Calculated properties

According to DFT-PBEsol, a sheet of W3MoSe8 has a VBM depth below vacuum of 5.19 eV.
According to DFT-PBEsol, HfO8Ti3 (No. 71) (+2.25% (001) biaxial strain, out-of-plane dimension fixed) (remark: doubtful) has a conduction-band effective mass of 1.05 m0.
According to SevenNet-l3i5 (machine-learned potential), O6PbSrTi2 (No. 25) ([010] axis strained by +3.6%, remaining dimensions unchanged) has an E_strain of 8.324 meV/atom and a longitudinal stress in uniaxial tension (+) or compression (−) of 5.067 GPa.
At the DFT (LDA) level, Sc3BPb (Pm-3m) shows a cell volume per atom of 19.1 A^3/atom. In experiments on Sc3BPb (Pm-3m), the volume is 19.75 Å³/atom (diffraction).